Task: estimate the DFT-PBE result for a 2D form of ordered GaSe<sub>0.5</sub>S<sub>0.5</sub> (remark: doubtful).
Answer: E<sub>vac</sub> − E<sub>VBM</sub> 6.18 eV

Task: estimate the DFT-PBEsol result for the (110) facet of D03 GaFe<sub>3</sub> (Fm-3m) (8.0 Å slab).
Answer: surface energy σ 2.24 J/m²

Q: What does PET-MAD-S 1.6 (machine-learned potential) give for the (11-20) facet of In<sub>2</sub>NAs (R3m) (5.8 Å slab)?
A: The surface energy σ is 0.58 J/m².

Task: estimate the DFT-PBE result for the (001) facet of Ru<sub>2</sub>Ti (I4<sub>1</sub>/amd) (17.6 Å slab).
Answer: E<sub>vac</sub> − E<sub>F</sub> 4.53 eV

Q: What does r²SCAN+D3(BJ) give for a 2D form of PtHfS<sub>2</sub>Se<sub>2</sub> (Pm) (thickness 1 layer)?
A: The formation energy per atom is -0.94 eV per atom.

Q: What does DFT-PBEsol give for CsK3F4 (Pm-3m)?
A: The cell volume per atom is 21.2 Å³/atom.

Task: estimate the DFT-PBE result for the (11-20) facet of In<sub>2</sub>BAs<sub>3</sub> (P3m1) (4.1 Å slab).
Answer: E<sub>vac</sub> − E<sub>VBM</sub> 5.25 eV

Task: estimate the RPBE result for the (0001) facet of D019 Co<sub>3</sub>Nb (8.3 Å slab) (remark: doubtful: it includes the strain energy of another functional's geometry).
Answer: surface energy σ 2.44 J/m²

Q: What does DFT-PBEsol give for the (100) surface of Sc2Ni2Sn (P4/mbm) (7.0 Å film)?
A: The E<sub>vac</sub> − E<sub>F</sub> is 3.51 eV.

Task: estimate the DFT-PBE result for ZrPbS<sub>3</sub> (Pnma).
Answer: calculated band gap 0.94 eV

Task: estimate the r²SCAN+rVV10 result for a 2D form of GeSb<sub>2</sub>Te<sub>4</sub> (GST-124) (R3m) (2-layer) (remark: doubtful).
Answer: E<sub>vac</sub> − E<sub>VBM</sub> 4.21 eV

Q: What does DFT-PBEsol give for the (10-11) facet of PtTe (R-3m) (13.5 Å slab)?
A: The E<sub>vac</sub> − E<sub>F</sub> is 4.75 eV.

Task: estimate the DFT-PBE result for the (110) facet of Al<sub>4</sub>CuPt (Cmme) (4.4 Å slab).
Answer: density of states within about 0.2 eV of the Fermi energy 0.295 states/eV per atom

Q: What does DFT-PBE give for the (100) surface of Mg2ZnO3 (C2/m) (6.4 Å film)?
A: The mean nearest-neighbour distance is 2.122 Å, the extent of the slab's atomic coordinates along the surface normal is 4.305 Å and the separation of the closest pair of atoms is 2.100 Å.

Q: What does DFT (LDA) give for the (11-20) facet of Sn<sub>2</sub>SiC (R3m) (5.8 Å slab)?
A: The mean nearest-neighbour distance is 2.093 Å, the extent of the slab's atomic coordinates along the surface normal is 4.942 Å and the separation of the closest pair of atoms is 1.754 Å.

Task: estimate the MACE-MPA-0+D3(BJ) (machine-learned potential) result for ordered GaTe<sub>0.5</sub>Se<sub>0.5</sub> (P3m1).
Answer: cell volume per atom 26.9 Å³/atom

Task: estimate the rev-vdW-DF2 result for the (111) surface of C (Fd-3m) (4.1 Å film, hydrogen-capped).
Answer: surface energy referenced to the bulk and molecular H<sub>2</sub> -0.543 J/m²

Task: estimate the rev-vdW-DF2 result for AlBCO (P3m1).
Answer: formation energy per atom -1.22 eV per atom

Task: estimate the DFT-PBE result for the (11-20) facet of CuInSe<sub>2</sub> (copper indium selenide) (R3m) (6.2 Å slab).
Answer: surface energy σ 0.28 J/m²

Task: estimate the DFT-r2SCAN result for a vanadium-on-Ti substitution (site 3 of 3) in Al<sub>9</sub>Nb<sub>3</sub>Ti<sub>4</sub> (P4/mmm) (on 1 of 8 sublattice sites).
Answer: energy of substitution 0.67 eV

Task: estimate the GFN1-xTB (tight binding) result for Ti<sub>6</sub>ZrHfO<sub>16</sub> (P1).
Answer: highest phonon frequency at q = 0 for the cell used in the calculation 733.0 1/cm and mixing energy relative to HfTi<sub>3</sub>O<sub>8</sub> and ZrTi<sub>3</sub>O<sub>8</sub> in the Cm structure -4.079 meV atom⁻¹

Task: estimate the DFT-PBEsol result for the (010) facet of monoclinic hafnium dioxide (5.2 Å slab).
Answer: E<sub>vac</sub> − E<sub>VBM</sub> 3.86 eV

Q: What does DFT-PBEsol give for Sb substituting for Se in Cd2SeTe (P-4m2) (12.5% Sb)?
A: The calculated electronic gap between occupied and empty levels is 0.000 eV.

Q: What does HSE06@PBE give for the (11-20) facet of alpha-NaFeO2-type potassium bismuth disulfide (6.2 Å slab)?
A: The calculated band gap is 1.37 eV.
Experiment gives bulk KBiS2 (R-3m) a band gap of 1.55 eV (powder, diffuse reflectance).